gamma-barium aluminum pentafluoride; the RPA on formation and cohesion (on r2SCAN's orbitals); RPA atomization energy per atom 5.24 eV atom⁻¹; random-phase-approximation (RPA) formation energy -4.01 eV atom⁻¹
orthorhombic perovskite thulium nickelate; r2SCAN+DMFT at 600 K, paramagnetic (remark: 4f moments left out); largest instantaneous local magnetic moment along one axis from DMFT 1.74 μB; largest long-lived local moment of the paramagnet along a single axis from dynamical mean-field theory 1.59 μB
HgCdSeS(11-20) slab (R3m); r2SCAN+rVV10; γ_surf 0.41 J m⁻²
Ca5Al2 (R-3m); r2SCAN; volume 32.2 Å^3/atom
WMn2B4 (Immm); r2SCAN; ΔE_f -0.39 eV atom⁻¹
FeNi5 (C2/m), u: 6.1, double counting: fixed, bands: pbesol, kelvin: 600; PBEsol+DMFT at 600 K with U = 6.1 eV and a fixed double counting, paramagnetic; calculated paramagnetic-phase band gap from dynamical mean-field theory 0.0 eV; largest long-lived local moment of the paramagnet along a single axis from dynamical mean-field theory 2.48 μB; largest instantaneous local magnetic moment along one axis from DMFT 2.74 μB
LaNiAl6 (P4/mmm); r2SCAN+DMFT at 600 K with a fixed double counting; minimum of the magnetic-ion character at the VBM and at the CBM (DMFT, 0 if gapless or if the gap is set by a wide band) 0.00 %
Tl2MoF5 (C2/c); r2SCAN+U; bulk modulus 31 GPa
LaNbSi (P4/nmm); r2SCAN; maximum on-site magnetic moment 0.11 μB; magnetization 0.00 T; absolute value of the spin polarization at E_F 0.00 %; FM stabilisation energy against the most favourable competing order -7 meV per magnetic atom
covellite copper(II) sulphide(10-10) slab (P63/mmc); r2SCAN; work function 5.19 eV
Ni3Sn4 (C2/m); PBEsol; magnetic moment 0.00 μB/atom
AgZnInTe3 (C222); HSE06; calculated E_gap 0.98 eV
Co4AlGe3 (R3); r2SCAN; magnetic moment 0.38 μB/atom
delafossite copper indium oxide; r2SCAN; shear modulus of elasticity 40 GPa; Young's modulus E 109 GPa
TiV2O4 (Imma), start: HSE06; spin-polarised G0W0@HSE06 (with PBEsol+U's spin-orbit coupling added); E_g (HSE06+G0W0+SOC) 2.01 eV; CBM spin splitting (G0W0+SOC, HSE06 starting point) 0.09 eV; onset of unoccupied d states measured from E_C (G0W0+SOC, HSE06 starting point) 0.00 eV
wurtzite boron monophosphide; r2SCAN; bulk modulus 170 GPa; vs experimental value: BP (F-43m): bulk modulus 172 GPa
sodium lanthanum oxide (I41/amd); r2SCAN; magnetic moment 0.00 μB/atom
α-Sr2V2O7 (P-1); r2SCAN+U; shear modulus of elasticity 25 GPa; Young's modulus E 67 GPa
Sc2Ti3Si4(001) slab (P21/c); r2SCAN; γ_surf 2.02 J m⁻²
GeSi7 (P-43m); r2SCAN; calculated band gap volume deformation potential 1.95 eV; hydrostatic pressure coefficient of E_g -20.7 meV per GPa; calculated derivative of the smallest direct bandgap with respect to ln V 1.95 eV
Nb2Fe3Co (P63/mmc); r2SCAN; shear modulus of elasticity 80 GPa; Young's modulus E 206 GPa
WCo7 (P-6m2); r2SCAN; ΔE_f 0.16 eV atom⁻¹
KLi2Sb (Fm-3m); r2SCAN+rVV10; shear modulus of elasticity 16 GPa; Young's modulus E 40 GPa
Ho3ScO6 (Ia-3); HSE06 (remark: 4f levels left out); calculated E_gap 5.39 eV